Within DFT-HSE06, Au2 Br3 I1 Rb6 [C2] is found to have a calculated minimum direct energy gap of 3.903 eV.

Hg3 S2 Se1 [C2/c] was studied in DFT-PBEsol (remark: doubtful), where its direction-averaged optical dielectric constant equals 9.386 and its n_avg (long-wavelength limit, mean over directions) equals 3.064.

Pt2 S2 Si1 Sn1 [P21] was studied in OFR2, where its enthalpy of mixing ΔH_mix from the Pca21 end members PtSiS and PtSnS equals 43.27 meV per atom.

Pt2Pd2Cd intermetallic [Immm] was studied in PET-OMat-S (machine-learned potential) (remark: without LO-TO splitting), where its highest Γ-point phonon frequency equals 176 cm-1.

ScAu5 [F-43m] was studied in DFT-r2SCAN, where its volume per atom equals 18.8 Å³/atom.

magnesium selenide (MgSe) [P42/mnm] was studied in DFT-r2SCAN, where its unit cell dimension a equals 7.164 angstrom, its c equals 4.271 angstrom, its mass per unit volume equals 3.129 g/cm^3, its average nearest-neighbor distance equals 2.555 angstrom and its Mg–neighbour distance averaged over the 4 closest atoms equals 2.574 angstrom. Experimentally, MgSe (phase not stated) has a density of 4.21 g/cm³.

Within RS-DDH, Cs2AgCl (cesium silver chloride) [P4/mmm] is found to have a calculated bandgap energy of 1.40 eV.

Within DD-RSH-CAM+SOC, BaPbCl4 (barium lead chloride) [P4/mmm] is found to have a calculated minimum direct energy gap of 5.674 eV.

Within DFT-HSE06, Mg2 Se1 Te3 Zn2 [Cm] (constrained to the Mg2Zn2STe3 lattice) is found to have a calculated minimum direct energy gap of 2.318 eV.

As2 Ba2 Mn1 O2 Zn2 [I4/mmm] was studied in DFT-PBEsol, where its wavenumber of the lowest-lying optical phonon at the Brillouin zone centre (negative if imaginary) equals 62.37 cm-1.

Within DFT-PBEsol, Na2Cu2HfTe4 (sodium copper hafnium telluride) [C2/m] is found to have a volume per atom of 24.8 Å³/atom.

Within DFT-PBEsol, ZrAgAl2 intermetallic [P4/mmm] is found to have a mean ρ_0 × λ over crystal directions of 15.27 10⁻¹⁶ Ω m², a ρλ figure of merit for basal-plane transport of 19.06 10⁻¹⁶ Ω m², a c-axis resistivity–mean free path product of 10.92 10⁻¹⁶ Ω m², a Poisson's ratio (Voigt–Reuss–Hill average) of 0.264, a longitudinal wave velocity of the polycrystalline aggregate of 5.757 km/s and a polycrystalline transverse sound velocity of 3.262 km/s.

Br1 Se1 V1 [P21/m] was studied in SOGGA11-X, where its largest single-site spin moment (m_max) equals 2.184 μB.

t-zirconia (under 10 GPa pressure) was studied in DD-RSH-CAM, where its calculated minimum direct energy gap equals 6.791 eV. As measured, ZrO2 (tetragonal, P42/nmc) has a smallest direct gap of 5.87 eV (film, nanostructure, 5 nm layers in Al2O3 nanolaminate, Al2O3 absorption subtracted, optical transmission and reflection).

Within rVV10, 2H-tungsten diselenide [P63/mmc] (biaxially strained by +4.5% in the (0001) plane) is found to have an elastic strain energy of 50.53 meV per atom and an average in-plane stress (σ_xx + σ_yy)/2 (tensile > 0) of 7.851 GPa.

ZnHg3S4 [Amm2] was studied in Stillinger-Weber (force field) (remark: without LO-TO splitting), where its highest Γ-point phonon frequency equals 511 cm-1.

Within PET-OMat-S (machine-learned potential), Hf2ZrTi3N6 (hafnium zirconium titanium nitride) [C2/m] (under 3 GPa pressure) (remark: without LO-TO splitting) is found to have a highest Γ-point phonon frequency of 559 cm-1.

Hf2MoN (hafnium molybdenum nitride) [Immm] was studied in SevenNet-l3i5 (machine-learned potential), where its volume per atom equals 15.9 Å³/atom.

Al1 As3 B3 P1 [Pm] was studied in PET-OMat-S (machine-learned potential), where its Debye temperature (elastic) equals 561.4 K.

Within SOGGA, Ni2Ga2Ge (nickel gallium germanide) [C2/m] is found to have an average DOS within approximately ±0.4 eV of the Fermi level of 0.301 states/eV per atom.

carbon disulfide (CS2) [R-3c] (under 4 GPa pressure) was studied in DFT (LDA) (remark: without LO-TO splitting), where its highest Γ-point phonon frequency equals 1594 cm-1. Measurements on CS2 (Cmce) at ambient pressure find a highest zone-centre phonon of 1530 cm⁻¹ (ATR infrared).

ZrCo4Cu intermetallic [F-43m] was studied in DFT-PBEsol, where its formation energy from the elements equals -0.16 eV atom⁻¹.

Within DFT (LDA), CsZn2 intermetallic [Imma] is found to have a formation energy from the elements of 0.19 eV atom⁻¹.

Within DFT-r2SCAN, S5 Se1 Sr6 [C2/m] is found to have a volume per atom of 28.1 Å³/atom.

Within DFT-HSE06, barium aluminum niobate (Ba2AlNbO6) [Fm-3m] (remark: doubtful) is found to have a hole conductivity effective mass (directional harmonic mean) of 1.182 m₀.

La3ScS6 [P3m1] was studied in PET-OMAD-S+D3(BJ) (machine-learned potential), where its volume per atom equals 23.1 Å³/atom.

Cd3PbS4 [Pm-3m] was studied in BLYP (remark: doubtful: the cell and its end members may not have kept one structure), where its enthalpy of mixing ΔH_mix from the Fm-3m end members PbS and CdS equals 44.00 meV per atom.

Pd4Al3In5 intermetallic [P-43m] was studied in DFT-HSE06, where its calculated bandgap energy equals 0.00 eV.

Ca2PtCu3 intermetallic [R-3m] was studied in PET-OMat-S (machine-learned potential), where its volume per atom equals 17.6 Å³/atom.

PdAuNiSn2 [P3m1] (+0.5% biaxial strain in the (10-10) plane) was studied in LDA (VWN), where its calculated bandgap energy equals 0.00 eV.

Rb2LiRhF6 (rubidium lithium rhodium fluoride) [Fm-3m] was studied in optB88-vdW (remark: without LO-TO splitting), where its highest Γ-point phonon frequency equals 515 cm-1.

La2IrNi2 intermetallic [Immm] was studied in DFT-HSE06, where its calculated bandgap energy equals 0.00 eV.